DFT results

According to PBE, a sheet of ordered VSe1.5Te0.5 (under an in-plane biaxial strain of +1.2%) has a max. atomic spin moment m_s of 0.987 μ_B, a total energy per atom referenced to zero strain of 2.911 meV/atom and a mean in-plane stress (σ_xx + σ_yy)/2 (negative in compression) of 1.168 N/m.

At the AM05 level, AgCuCl2 (space group R3m) shows a mean atomic volume of 22 Å³/atom.

At the PBEsol level, VMoS5 (space group I4mm) shows a mean atomic volume of 30 Å³/atom.

According to MACE-MPA-0 (machine-learned potential), Sr2TiRuO6 (space group I4/m) (-1.6% biaxial strain in the (001) plane) has a total energy per atom referenced to zero strain of 4.772 meV/atom and a ⟨σ_∥⟩ (tension positive) of -3.895 GPa.

At the MACE-MPA-0 (machine-learned potential) level, ZrNb3Si4 (space group Pmm2) shows an enthalpy of formation of -0.4 eV atom⁻¹.

According to r2SCAN, LiAg2Al (space group P4/mmm) (remark: without LO-TO splitting) has an ω_max(Γ) of 364 cm^-1.

According to PET-OMAD-S (machine-learned potential), α-Si3N4 (ε_biax = -1.5% in the (0001) plane) has a mean atomic volume of 10 Å³/atom. Measurements on unstrained Si3N4 (P31c) find a volume of 10.49 Å³/atom (diffraction).

At the HSE06@PBE level, WMoSeTe3 (space group P3m1) (-0.5% biaxial strain in the (0001) plane) (remark: doubtful: the step to a band edge, which was taken from another method's bands, may not hold here) shows a theoretical band gap of 1.1 eV.